{"compound": "Ta₃Na₂N₄", "space_group": "P3̄m1", "method": "r2SCAN+rVV10", "V/N [Å^3/atom]": 13.0}
{"compound": "lanthanum dititanate pyrochlore", "measured": "La2Ti2O7 (P21): volume 12.65 Å³/atom (diffraction)", "method": "HSE06", "V/N [Å^3/atom]": 12.8}
{"compound": "BiTe₂O₅I", "space_group": "Amm2", "method": "r2SCANh", "V/N [Å^3/atom]": 20.4}
{"compound": "Cu(HCO₃)(NO₃)", "space_group": "Pmn2₁", "method": "r2SCAN+U+rVV10", "V/N [Å^3/atom]": 11.3}
{"compound": "CaBa₂B₂N₄", "space_group": "R3̄m", "method": "r2SCAN+rVV10", "V/N [Å^3/atom]": 16.9}
{"compound": "TiZr₂C₂", "space_group": "P3̄m1", "method": "r2SCAN+rVV10", "V/N [Å^3/atom]": 14.3}
{"compound": "Zn₂Pd₃Mn", "space_group": "P2/m", "method": "r²SCAN", "V/N [Å^3/atom]": 14.2}
{"compound": "Ti2VO5", "space_group": "Cmcm", "method": "HSE06", "V/N [Å^3/atom]": 11.4}
{"compound": "Ga₂Zr₄NaN₂", "space_group": "P3m1", "method": "r2SCAN+rVV10", "V/N [Å^3/atom]": 17.6}
{"compound": "Zn₃Hf₈Y₂Ca₃SrTe₆", "space_group": "I4/mmm", "method": "PBEsol", "V/N [Å^3/atom]": 25.2}
{"compound": "WLuN₃", "space_group": "C2/c", "method": "r²SCAN", "V/N [Å^3/atom]": 14.9}
{"compound": "Pt2Ti4N3", "space_group": "P-3m1", "method": "r²SCAN", "V/N [Å^3/atom]": 11.5}
{"compound": "TiZr₂Si₄SbSe", "space_group": "Amm2", "method": "r²SCAN", "V/N [Å^3/atom]": 17.6}
{"compound": "Ti₅Au₂N₄", "space_group": "R3̄m", "method": "r²SCAN", "V/N [Å^3/atom]": 11.7}
{"compound": "Ir₂CsB₂", "space_group": "I4/mmm", "method": "r2SCAN+rVV10", "V/N [Å^3/atom]": 20.3}
{"compound": "TlPt₄Pr", "space_group": "I4/mmm", "method": "r²SCAN", "V/N [Å^3/atom]": 20.6}
{"compound": "Zr₈C₇Sb₂", "space_group": "P3̄m1", "method": "PBEsol", "V/N [Å^3/atom]": 15.1}
{"compound": "LiTi16Ta5C14O9", "space_group": "P1", "method": "r²SCAN", "V/N [Å^3/atom]": 10.7}
{"compound": "Zn₃Mg₂CuLi₄Rb₅TeS₉", "space_group": "P1", "method": "r2SCAN+rVV10", "V/N [Å^3/atom]": 22.5}
{"compound": "Sn₂Al₃Ru₈Ta₃", "space_group": "R3̄m", "method": "r2SCAN+rVV10", "V/N [Å^3/atom]": 14.8}
{"compound": "Nb₃AcO₉", "space_group": "Pna2₁", "method": "r²SCAN", "V/N [Å^3/atom]": 12.5}
{"compound": "Ag6GaGe", "space_group": "P-6m2", "method": "r²SCAN", "V/N [Å^3/atom]": 17.2}
{"compound": "ordered WSe₀.₅S₁.₅", "space_group": "Pnma", "method": "r²SCAN", "V/N [Å^3/atom]": 19.8}
{"compound": "Ru₉Ta₁₆Ba", "space_group": "P4/nmm", "method": "r²SCAN", "V/N [Å^3/atom]": 18.4}